PBE gives Ba2ZrPbO6 (P4/mmm) (-3% uniaxial strain along [001]) a computed E_g (direct) of 1.384 eV.
HSE06 predicts that ordered ZnS0.5Se0.5 (P3m1) has a computed E_g (direct) of 2.733 eV.
HSE06 gives an isolated sheet of SnTiTeSSe2 (remark: doubtful: the step to a band edge, which was taken from another method's bands, may not hold here) a computed E_g (direct) of 0.523 eV.
Experimentally, unstrained Se (P3221) has a smallest direct gap of 1.95 eV (at an unstated temperature). LDA gives Se (P3121) ((0001) biaxial strain, ε = +3%) a computed E_g (direct) of 0.727 eV.
PBE0@PBE gives ordered MoSSe0.5Te0.5 (P3m1) ([0001] axis strained by +2%, remaining dimensions unchanged) a computed E_g (direct) of 1.763 eV.
When unstrained MgTe (β, wurtzite, P63mc) is measured, the band gap is 3.49 eV (direct). PBE0@PBE predicts that wurtzite MgTe (under biaxial strain of +2% in the (0001) plane, other dimensions fixed) has a computed E_g (direct) of 3.567 eV.
r²SCAN gives a sheet of GaTe a computed E_g (direct) of 2.272 eV.
rVV10 gives ordered Ga0.2Al0.8P (R3m) a computed E_g (direct) of 2.107 eV.